Simulation summary

In experiments on S (orthorhombic S8, Fddd), the highest zone-centre phonon is 470 cm⁻¹ (powder, Raman). Calculations on S (No. 63) with LDA (remark: doubtful: it relaxed to a cell whose proportions differ from the given one's by over 8%; without LO-TO splitting) yield a maximum zone-center phonon frequency (no LO-TO splitting) of 710 cm⁻¹.
Calculations on BaRh (P63/mmc) with PBEsol (remark: without LO-TO splitting) yield a maximum zone-center phonon frequency (no LO-TO splitting) of 289 cm⁻¹.
With Stillinger-Weber (force field), we obtain for ordered CdSe₀.₅Te₀.₅ (No. 156) (remark: without LO-TO splitting) a maximum zone-center phonon frequency (no LO-TO splitting) of 246 cm⁻¹.
With PET-MAD-S 1.6 (machine-learned potential), we obtain for GeSe₂ (No. 152) (remark: without LO-TO splitting) a maximum zone-center phonon frequency (no LO-TO splitting) of 283 cm⁻¹.
With SevenNet-0 (machine-learned potential), we obtain for CsNCO (No. 160) (remark: without LO-TO splitting) a maximum zone-center phonon frequency (no LO-TO splitting) of 2139 cm⁻¹.
In experiments on unstrained CoSi (B20 cubic, P213), the highest zone-centre phonon is 423.4 cm⁻¹ (single crystal, 40 K, inelastic neutron scattering). Calculations on CoSi (No. 62) ((001) in-plane biaxial strain of -2.4%) with r²SCAN (remark: without LO-TO splitting) yield a maximum zone-center phonon frequency (no LO-TO splitting) of 505 cm⁻¹.
Calculations on TaPd (No. 129) ((001) in-plane biaxial strain of +3%) with PBEsol (remark: without LO-TO splitting) yield a maximum zone-center phonon frequency (no LO-TO splitting) of 182 cm⁻¹.
Calculations on ZrIr₂Zn (No. 123) ((110) in-plane biaxial strain of -1.5%) with HSE12s (remark: without LO-TO splitting) yield a maximum zone-center phonon frequency (no LO-TO splitting) of 237 cm⁻¹.
With HSE12s+SOC, we obtain for PdPbF₆ (No. 148) (remark: doubtful: it relaxed to a cell whose proportions differ from the given one's by over 8%; without LO-TO splitting) a maximum zone-center phonon frequency (no LO-TO splitting) of 593 cm⁻¹.
Calculations on BaAu₂SnTe₂Se₂ (No. 5) with MACE-MPA-0 (machine-learned potential) (remark: without LO-TO splitting) yield a maximum zone-center phonon frequency (no LO-TO splitting) of 193 cm⁻¹.
Calculations on AgZn₂InSe₄ (No. 121) ((001) in-plane biaxial strain of -3%) with PET-OMat-S+D3(BJ) (machine-learned potential) (remark: without LO-TO splitting) yield a maximum zone-center phonon frequency (no LO-TO splitting) of 225 cm⁻¹.
Calculations on BaPbLu₄O₈ (No. 38) ((001) in-plane biaxial strain of -3%) with PBEsol (remark: without LO-TO splitting) yield a maximum zone-center phonon frequency (no LO-TO splitting) of 611 cm⁻¹.
With PBEsol, we obtain for Ba2Mg3In (R-3m) (remark: without LO-TO splitting) a maximum zone-center phonon frequency (no LO-TO splitting) of 228 cm⁻¹.
Measurements on unstrained SrMoO4 (I41/a) find a highest zone-centre phonon of 888 cm⁻¹ (spontaneous Raman). With r²SCAN, we obtain for tetragonal SrMoO₄ (+4.5% (100) biaxial strain, out-of-plane dimension fixed) (remark: without LO-TO splitting) a maximum zone-center phonon frequency (no LO-TO splitting) of 884 cm⁻¹.
With PBEsol, we obtain for KAgTl2O2 (Cm) (remark: without LO-TO splitting) a maximum zone-center phonon frequency (no LO-TO splitting) of 372 cm⁻¹.
Calculations on Ga₂AlBSb₄ (No. 156) with r²SCAN (remark: without LO-TO splitting) yield a maximum zone-center phonon frequency (no LO-TO splitting) of 529 cm⁻¹.
With PET-OMAD-S (machine-learned potential), we obtain for W2NbIr (Ama2) (remark: without LO-TO splitting) a maximum zone-center phonon frequency (no LO-TO splitting) of 287 cm⁻¹.
With HSE12s, we obtain for Ru₂NiAl₃ (No. 164) (pressurized to 7.5 GPa) (remark: without LO-TO splitting) a maximum zone-center phonon frequency (no LO-TO splitting) of 388 cm⁻¹.
With r²SCAN, we obtain for MgLa3Y2 (P4/mmm) (+1.5% uniaxial strain along [110], other dimensions held) (remark: doubtful: it relaxed to a cell whose proportions differ from the given one's by over 8%; without LO-TO splitting) a maximum zone-center phonon frequency (no LO-TO splitting) of 205 cm⁻¹.
With PBEsol, we obtain for Mg₂Zn₃Se₄Te (No. 44) (pressurized to 6 GPa) (remark: without LO-TO splitting) a maximum zone-center phonon frequency (no LO-TO splitting) of 363 cm⁻¹.
With r²SCAN, we obtain for Ca₁₀CuAg (No. 139) ((110) in-plane biaxial strain of -2.4%) (remark: without LO-TO splitting) a maximum zone-center phonon frequency (no LO-TO splitting) of 193 cm⁻¹.
With PET-OMAD-S (machine-learned potential), we obtain for TiWRu₆ (No. 123) (remark: without LO-TO splitting) a maximum zone-center phonon frequency (no LO-TO splitting) of 233 cm⁻¹.
With r²SCAN, we obtain for BaAuO2 (P63/mmc) (+1.12% shear strain between [0001] and [11-20]) (remark: without LO-TO splitting) a maximum zone-center phonon frequency (no LO-TO splitting) of 695 cm⁻¹.
With PET-OMat-S (machine-learned potential), we obtain for Ir2Si3 (P-3m1) (remark: without LO-TO splitting) a maximum zone-center phonon frequency (no LO-TO splitting) of 326 cm⁻¹.
Calculations on ordered Mg₀.₈₇₅Cd₀.₁₂₅O (No. 47) with PBEsol (remark: without LO-TO splitting) yield a maximum zone-center phonon frequency (no LO-TO splitting) of 614 cm⁻¹.
Calculations on MoB₃ (No. 166) (+2.4% (0001) biaxial strain, out-of-plane dimension fixed) with HSE12s (remark: without LO-TO splitting) yield a maximum zone-center phonon frequency (no LO-TO splitting) of 890 cm⁻¹.
With rVV10, we obtain for Mg₃InAlS₆ (No. 160) (remark: without LO-TO splitting) a maximum zone-center phonon frequency (no LO-TO splitting) of 420 cm⁻¹.
Calculations on Mg₃Zn₂Ag₃ (No. 189) with PBEsol (remark: without LO-TO splitting) yield a maximum zone-center phonon frequency (no LO-TO splitting) of 271 cm⁻¹.
With PBEsol, we obtain for Pt₂AgAu (No. 10) ((001) in-plane biaxial strain of -1%) (remark: without LO-TO splitting) a maximum zone-center phonon frequency (no LO-TO splitting) of 213 cm⁻¹.
With PBEsol, we obtain for InBSb₂ (No. 115) (remark: without LO-TO splitting) a maximum zone-center phonon frequency (no LO-TO splitting) of 489 cm⁻¹.
Calculations on Os₂Se₅ (No. 12) with MACE-MPA-0 (machine-learned potential) (remark: without LO-TO splitting) yield a maximum zone-center phonon frequency (no LO-TO splitting) of 343 cm⁻¹.
With r²SCAN, we obtain for Sc3Ag2Zn (P4/mmm) (on the lattice of Sc3Cu2Zn) (remark: without LO-TO splitting) a maximum zone-center phonon frequency (no LO-TO splitting) of 248 cm⁻¹.